Simulation summary

- ordered InP0.25As0.5Sb0.25 in R3m, no. 160, (0001)-plane biaxial strain: +3%, cell clamped out of plane: DFT-LDA strain energy 20.28 meV per atom, half-trace of the in-plane stress tensor (compression negative) 3.542 GPa
- AgF12LiSb2 in R-3m, no. 166, at 5 gigapascals: GGA-PBE calculated lowest direct bandgap 1.440 eV
- ordered Sc0.5In0.5N in R-3m, no. 166: GGA-PBE electron band mass 0.71 m_e
- AgCrO6Si2 in C2/c, no. 15: PBE+U maximum local spin moment 2.930 μ_B
- LiSrVO4 in Cmcm: PBE+U a-axis length 6.334 Å, cell parameter along the b axis 9.432 Å, lattice parameter c 6.919 Å
- AlAs6Ga5 in Cm, no. 8, +1.5% isotropic strain within the (001) plane: HSE06@PBE (remark: doubtful: a single step from semilocal orbitals may not be sound here) calculated band-gap energy 0.68 eV
- Se (selenium) in C2/m, no. 12: GGA-PBE avg. Fermi velocity v_F 5.890 10⁵ m/s
- Fe4NaSb12 skutterudite: r2SCAN+rVV10 net magnetization 0.18 μB per atom
- B2 AgZn: MACE-MPA-0 (machine-learned potential) Voigt–Reuss–Hill shear modulus 19.88 GPa, aggregate Young's modulus Y (VRH) 55.44 GPa, elastic constant C11 93.00 GPa, elastic constant C12 84.51 GPa, elastic constant C44 47.83 GPa, total-energy difference E − E_P4/mmm 0.00 meV per atom [measured: C11 101.9 GPa (ultrasonic pulse-echo data of Matsuo 1980), C44 54.8 GPa (ultrasonic pulse-echo data of Matsuo 1980)]
- CdHgS3Zn in P3m1, no. 156: PBE+D3(BJ) V/N 23.8 Å³ per atom
- CNb2O in R-3m, no. 166, uniaxial strain ∥ [1-100]: +2%: rSCAN DOS within ~0.2 eV of E_F 0.274 states/eV per atom, avg. Fermi velocity v_F 7.701 10⁵ m/s
- ordered Ga0.5Al0.5P in P3m1, no. 156, at the lattice parameters of GaAlAs2: GGA-PBE average nearest-neighbour interatomic distance 2.481 Å, mean P-site bond distance (CN = 4) 2.486 Å
- AgCuF4Na in Pc, no. 7, +2.25% [010]/[001] shear strain: DFT-LDA average nearest-neighbour interatomic distance 1.995 Å, smallest first-neighbour distance of fluorine 1.885 Å, maximum first-shell F–neighbour separation r_max 1.909 Å
- alpha-gallia in R-3c, no. 167: r2SCAN+D4 V/N 9.6 Å³ per atom [measured: Ga2O3 (C2/m): volume 10.44 Å³/atom (273 K, diffraction)]
- MnSe in R-3m: PET-OMat-S (machine-learned potential) V/N 19.9 Å³ per atom [measured: MnSe (P63mc): volume 24.70 Å³/atom (diffraction)]
- BiCK2O7P in P21/m, no. 11, uniaxial strain ∥ [100]: +3%: GGA-PBEsol strain energy 1.251 meV per atom, longitudinal stress in uniaxial tension (+) or compression (−) 0.976 GPa
- ordered Ge0.25Si0.75 in C2/m, no. 12, uniaxial strain ∥ [100]: +1.5%: MACE-MPA-0 (machine-learned potential) V/N 21.3 Å³ per atom
- Cl2Li5PS4 in Amm2, no. 38, uniaxial strain ∥ [010]: -0.75%: DFT-LDA m_h* (harmonic average over directions) 1.267 m_e, strain energy 0.203 meV per atom, longitudinal stress in uniaxial tension (+) or compression (−) -0.336 GPa
- AlBiFe2O6 in R3, no. 146: MACE-MPA-0 (machine-learned potential) Voigt–Reuss–Hill shear modulus 60.48 GPa, aggregate Young's modulus Y (VRH) 160.6 GPa, elastic constant C11 262.4 GPa, elastic constant C12 128.8 GPa, elastic constant C13 99.35 GPa, elastic constant C33 227.8 GPa
- BaO6PbSn2 in P4/mmm, no. 123: GGA-PBEsol calculated lowest direct bandgap 1.928 eV
- ordered Ge1.5Si1.5N4 in Cc, no. 9: GGA-PBE V/N 11.7 Å³ per atom
- Au3In in P-3m1, no. 164: rSCAN avg. Fermi velocity v_F 10.23 10⁵ m/s
- Ag3H4LiPd2 in Amm2, no. 38, uniaxial strain ∥ [100]: +2%: GGA-PBEsol calculated band-gap energy 0.00 eV
- ordered Ga0.6Al0.4As0.6Sb0.4 in I-4m2, no. 119: GGA-PBE V/N 26.2 Å³ per atom